- hexagonal P4 Si3 in P6_3/m, #176, at 1 GPa: DFT (PBE) average volume per atom 21.6 Å^3/atom
- Mn3Cu3AsP2 in P-62m: DFT (PBE) (remark: not the ground state) average volume per atom 13.3 Å^3/atom
- hexagonal Gd1 Ni5 in P6/mmm, #191, +1.5% uniaxial strain along [11-20]: DFT (PBEsol) average volume per atom 13.2 Å^3/atom [observed: unstrained Gd1 Ni5 (P6/mmm): volume 13.76 Å³/atom (diffraction)]
- orthorhombic K5 Rb1 S6 in Amm2, #38: DFT (PBE) average volume per atom 32.2 Å^3/atom
- tetragonal Ag1 Al3 in P4/mmm, #123: DFT (PBE) average volume per atom 16.7 Å^3/atom
- orthorhombic Mn4 Ni1 Zn5 in Cmmm, #65, +1% biaxial strain in the (001) plane: PET-OMat-S (machine-learned potential) average volume per atom 13.3 Å^3/atom
- orthorhombic Hf1 Se4 Sn1 in Imma, #74: MACE-MPA-0 (machine-learned potential) average volume per atom 27.9 Å^3/atom
- tetragonal Ca1 Mg2 in I4/mmm, #139: PET-OMAD-S (machine-learned potential) average volume per atom 27.5 Å^3/atom [observed: Ca1 Mg2 (P63/mmc): volume 28.62 Å³/atom (diffraction)]
- calomel (mercurous chloride): rev-vdW-DF2 average volume per atom 27.8 Å^3/atom [observed: volume 27.35 Å³/atom (diffraction)]
- RbAu3Se2 in P-3m1, +2.4% biaxial strain in the (0001) plane: revPBE average volume per atom 33.7 Å^3/atom [observed: unstrained RbAu3Se2 (P-3m1): volume 28.17 Å³/atom (diffraction)]
- cubic zinc phosphide (Zn3P2) in Ia-3, #206, +1% biaxial strain in the (001) plane: PET-MAD-S 1.6+D3(BJ) (machine-learned potential) average volume per atom 18.0 Å^3/atom [observed: unstrained Zn3P2 (P42/nmc): volume 18.59 Å³/atom (diffraction)]
- orthorhombic S1 Te2 Zn3 in C222, #21, +2.4% biaxial strain in the (001) plane: DFT (PBE) average volume per atom 27.3 Å^3/atom
- tetragonal BST50 (BaSrTi2O6) in P4/mmm, #123, +3% uniaxial strain along [001]: PET-OMat-S (machine-learned potential) average volume per atom 12.9 Å^3/atom
- orthorhombic Ca1 O6 Sr1 Ti2 in Imm2, #44: DFT-LDA average volume per atom 11.2 Å^3/atom
- beta-hafnium molybdate in C2/c, #15, -1% biaxial strain in the (001) plane: SevenNet-0 (machine-learned potential) average volume per atom 13.3 Å^3/atom
- fluorite-type cobalt disilicide in Fm-3m, #225, -0.5% uniaxial strain along [111]: DFT-LDA average volume per atom 12.3 Å^3/atom [observed: unstrained CoSi2 (Fm-3m): volume 12.87 Å³/atom (diffraction)]